Calculated properties

| Crystal | Symmetry | Functional | Volume [Å³ per atom] | measured |
|---|---|---|---|---|
| D03 TaW3 | - | r2SCAN meta-GGA | 16.3 | - |
| RbAgSiTe3 | P2_13, no. 198 | r2SCAN+rVV10 | 36.4 | - |
| PtS | P42/mmc | r2SCAN meta-GGA | 18.8 | volume = 18.36 Å³/atom (diffraction) |
| 2H-chromium disulfide | P6_3/mmc, no. 194 | HSE06+D3 | 16.3 | - |
| uranium molybdenum carbide U2Mo2C3 | C2/m, no. 12 | r2SCAN meta-GGA | 14.4 | - |
| magnesium tin nitride (MgSnN2) | Pmc2_1, no. 26 | r2SCAN+rVV10 | 13.8 | - |
| Al2GeSiTe2 | R3m, no. 160 | r2SCAN+rVV10 | 27.6 | - |
| Be2Al3BS8 | C2, no. 5 | r2SCAN meta-GGA | 17.8 | - |